cubic pyrochlore yttrium pyrogermanate was studied in DD-r²SCANH with spin-orbit coupling, where its calculated band-gap energy equals 6.39 eV. Ag₈F₄₈OsV₇ (#148) was studied in r²SCAN, where its calculated band-gap energy equals 1.08 eV. Within DD-r²SCANH with spin-orbit coupling, niobium dioxyfluoride (#9) is found to have a calculated band-gap energy of 4.73 eV. Measurements on NbO2F (ReO3 type, Pm-3m) find an optical gap of 3.1 eV (diffuse reflectance). Within HSE06, KLaO₂ (#166) is found to have a calculated band-gap energy of 5.23 eV. Within HSE06, zirconium molybdate (#164) is found to have a calculated band-gap energy of 4.54 eV. Within HSE06, rubidium triborate (#19) is found to have a calculated band-gap energy of 7.21 eV. Within HSE06, skippenite (Bi₂Se₂Te) is found to have a calculated band-gap energy of 1.01 eV. When Bi2Se2Te (alloy, R-3m) is measured, the band gap is 0.25 eV (ARPES at 10-80 K). Ga₃O₇V (#160) was studied in HSE06, where its calculated band-gap energy equals 5.16 eV. In₁₀S₂₁Sn₆ (#1) was studied in HSE06, where its calculated band-gap energy equals 1.31 eV. Within HSE06, GdLaO₂ (#166) is found to have a calculated band-gap energy of 0.00 eV. Within r²SCAN+rVV10, CdCu₂Se₂SiTe₂ (#5) is found to have a calculated band-gap energy of 0.73 eV. Ga3Re(NO2)4(NO3)16 (P1) was studied in HSE06, where its calculated band-gap energy equals 1.62 eV. Within r²SCAN, BaO₃Sb (#148) is found to have a calculated band-gap energy of 1.06 eV. As measured, BaO3Sb (breathing-distorted cubic perovskite, Fm-3m) has a smallest direct gap of 2.54 eV (powder, 300 K, diffuse reflectance spectroscopy). Within HSEsol, La₂O₄Zn (#62) is found to have a calculated band-gap energy of 4.30 eV. Within HSE06, BiMg₃₂Nb₁₅O₇₂ (#143) is found to have a calculated band-gap energy of 4.20 eV. Within r²SCAN, IrSi₁₅Zr₄₈ (#1) is found to have a calculated band-gap energy of 0.00 eV.